First-principles data

Calculations on Ba3Cr2S6 (#167) with DFT (PBEsol) (remark: not the ground state) yield a calculated widest gap near the Fermi level of 0.575 eV and a calculated gap between filled and empty levels of 0.575 eV.

When undoped Ga2S3 (Cc) is measured, the band gap is 3.2 eV. Calculations on C_S (site 1 of 3) in monoclinic Ga2S3 (1 in 24) with DD-RSH-CAM (remark: doubtful: a hybrid seldom loses a moment, so this one has probably kept a false state from its start) yield a calculated widest gap near the Fermi level of 1.923 eV, a calculated gap between filled and empty levels of 0.613 eV, a net spin moment of the cell of 0.000 μB and a largest spin moment on one atom of 0.532 μB.

As measured, SiO2 (P42/mnm) has an optical gap of 8.75 eV (single crystal, 290 K, optical absorption threshold). With r2SCAN meta-GGA, we obtain for stishovite (SiO2) (P42/mnm) a calculated widest gap near the Fermi level of 6.483 eV and a calculated gap between filled and empty levels of 6.483 eV.

With DFT (PBEsol), we obtain for Zn_i[0] in MgZn3S2Se2 (#156) (64-atom cell) a calculated widest gap near the Fermi level of 0.233 eV and a calculated gap between filled and empty levels of 0.000 eV.

With WC, we obtain for I_Te in stannite-type Cu2CdSnTe4 (1 in 16) a calculated widest gap near the Fermi level of 0.418 eV and a calculated gap between filled and empty levels of 0.000 eV.

Calculations on V_Ge[0] in Cs2GeSe3 (#12) (36-atom cell) with HSE06 hybrid DFT yield a calculated widest gap near the Fermi level of 2.317 eV and a calculated gap between filled and empty levels of 2.317 eV.

Calculations on Nb2Co2GaBi (#122) with vdW-DF yield a calculated widest gap near the Fermi level of 0.858 eV and a calculated gap between filled and empty levels of 0.858 eV.

Experimentally, undoped MoO3 (Pnma) has a band gap of 2.8 eV (powder, diffuse reflectance). With rVV10, we obtain for Se_Mo in MoO3-II (12.5% Se) a calculated widest gap near the Fermi level of 1.325 eV and a calculated gap between filled and empty levels of 1.325 eV.

Experiment gives undoped TiS3 (P21/m) a band gap of 1.3 eV. Calculations on Ge_S (site 2 of 3) in TiS3 (#11) (1 in 24) with vdW-DF2 yield a calculated widest gap near the Fermi level of 0.585 eV.

With HSE06 hybrid DFT, we obtain for MgCu2SnSe4 (#31) (remark: doubtful) a calculated widest gap near the Fermi level of 1.124 eV.

Calculations on Zn_Ga (next to 1 Ga, 1 S and 2 Te) in a sheet of Ga2TeS (1 in 16) with HSE12s yield a calculated widest gap near the Fermi level of 1.165 eV, a calculated gap between filled and empty levels of 0.632 eV, a net spin moment of the cell of 1 μB and a largest spin moment on one atom of 0.167 μB.

Calculations on V_Se[0] (site 2 of 2) in Pb3SSe2 (#11) (24-atom cell) with PBE0 yield a calculated widest gap near the Fermi level of 0.957 eV and a calculated gap between filled and empty levels of 0.957 eV.

Calculations on a neutral Ga vacancy (site 2 of 3) in Sc4InGa3N8 (P3m1) (48-atom cell) with DD-RSH-CAM (remark: doubtful: the cells may differ in a second way, such as a distortion that only some of them made, so their differences needn't come from the stated change) yield a calculated widest gap near the Fermi level of 0.467 eV and a calculated gap between filled and empty levels of 0.412 eV.

Experiment gives undoped HfO2 (monoclinic, P21/c) a band gap of 5.7 eV. With HSE06 hybrid DFT, we obtain for Lu_Hf in OII-HfO2 (1 in 8) a calculated widest gap near the Fermi level of 4.808 eV and a calculated gap between filled and empty levels of 0.000 eV.

In experiments on undoped CeO2 (fluorite, Fm-3m), the band gap is 3.2 eV (single crystal, UV-visible absorption). Calculations on a neutral Ce vacancy in ceria (CeO2) (Fm-3m) (48-atom cell) with RS-DDH yield a calculated widest gap near the Fermi level of 1.888 eV, a calculated gap between filled and empty levels of 0.573 eV, a net spin moment of the cell of 4 μB and a largest spin moment on one atom of 0.462 μB.

With mBJ, we obtain for Rb_Au[0] in Rb3K2AuBi2 (#166) (32-atom cell) a calculated widest gap near the Fermi level of 1.053 eV and a calculated gap between filled and empty levels of 1.053 eV.

Calculations on Sb_Cd in Mg2CdZnSe4 (#156) (1 in 4) with HSE06 hybrid DFT yield a calculated widest gap near the Fermi level of 0.318 eV, a calculated gap between filled and empty levels of 0.263 eV, a net spin moment of the cell of 1 μB and a largest spin moment on one atom of 0.494 μB.

Calculations on V_In[0] (site 1 of 2) in YScIn2N4 (#10) (32-atom cell) with HSEsol yield a calculated widest gap near the Fermi level of 1.749 eV, a calculated gap between filled and empty levels of 0.000 eV, a net spin moment of the cell of 3 μB and a largest spin moment on one atom of 0.447 μB.

Calculations on V_Hg[0] in Cs2SnHg2Te4 (#2) (36-atom cell) with HSE06 hybrid DFT (remark: doubtful: a reported test of magnetic order or of stability may not show what is said of it) yield a calculated widest gap near the Fermi level of 0.769 eV and a calculated gap between filled and empty levels of 0.429 eV.

Calculations on CuNO3 (#167) with HSE06 hybrid DFT yield a calculated widest gap near the Fermi level of 1.460 eV and a calculated gap between filled and empty levels of 1.460 eV.

With DFT-LDA, we obtain for Mn substituting for Cu (site 1 of 2) in Cu3PS4 (Pmn21) (1 in 12) a calculated widest gap near the Fermi level of 0.364 eV and a calculated gap between filled and empty levels of 0.207 eV.

Calculations on CsRbCa2Bi2 (#99) with AM05 yield a calculated widest gap near the Fermi level of 0.938 eV and a calculated gap between filled and empty levels of 0.938 eV.

In the lab, CaSnO3 (R-3) shows a band gap of 4.4 eV (powder, optical absorption). With B3LYP, we obtain for ilmenite-type CaSnO3 a calculated widest gap near the Fermi level of 5.171 eV and a calculated gap between filled and empty levels of 5.171 eV.

Calculations on V_Ag[0] (next to 3 Ag, 1 Se and 3 Te) in Ag8SeTe3 (#1) (24-atom cell) with HSE06 hybrid DFT yield a calculated widest gap near the Fermi level of 0.469 eV and a calculated gap between filled and empty levels of 0.000 eV.

In experiments on undoped MgSiO3 (enstatite, Pbca), the band gap is 8.8 eV (300 K, normal-incidence specular reflectance). With DD-r2SCANH, we obtain for Ga_Si in MgSiO3 post-perovskite (#63) (1 in 6) a calculated widest gap near the Fermi level of 6.769 eV, a calculated gap between filled and empty levels of 0.000 eV, a net spin moment of the cell of 1 μB and a largest spin moment on one atom of 0.122 μB.

With r2SCAN meta-GGA, we obtain for PtGeTe (P213) a calculated widest gap near the Fermi level of 0.369 eV and a calculated gap between filled and empty levels of 0.369 eV.

Calculations on C_Ge (site 3 of 3) in SnGe6Si (#82) (1 in 24) with evGW@r2SCAN (remark: doubtful) yield a calculated widest gap near the Fermi level of 0.577 eV and a calculated gap between filled and empty levels of 0.577 eV.

With r2SCAN+rVV10, we obtain for Rb2CoNi2S4 (Fmmm) a calculated widest gap near the Fermi level of 0.532 eV and a calculated gap between filled and empty levels of 0.532 eV.

Calculations on V_H[0] (5-fold site) in CsKPdH2 (#107) (25-atom cell) with r2SCAN50 yield a calculated widest gap near the Fermi level of 2.842 eV, a calculated gap between filled and empty levels of 2.842 eV, a net spin moment of the cell of 1 μB and a largest spin moment on one atom of 0.183 μB.

Experimentally, undoped CuInS2 (chalcopyrite, I-42d) has a band gap of 1.53 eV (single crystal, 300 K, spectroscopic ellipsometry). Calculations on vanadium substituting for indium in chalcopyrite CuInS2 (1 in 8) with HSE06 hybrid DFT yield a calculated widest gap near the Fermi level of 1.623 eV, a calculated gap between filled and empty levels of 1.623 eV, a net spin moment of the cell of 2 μB and a largest spin moment on one atom of 1.837 μB.

With HSE06+D3(BJ), we obtain for Nb_Sb (3-fold site) in Sb2AsS2 (#12) (1 in 12) a calculated widest gap near the Fermi level of 0.211 eV and a calculated gap between filled and empty levels of 0.211 eV.

With HSE06 hybrid DFT, we obtain for Ca_In in 3R-CuInO2 (1 in 7) a calculated widest gap near the Fermi level of 1.331 eV, a calculated gap between filled and empty levels of 0.000 eV, a net spin moment of the cell of 1 μB and a largest spin moment on one atom of 0.188 μB.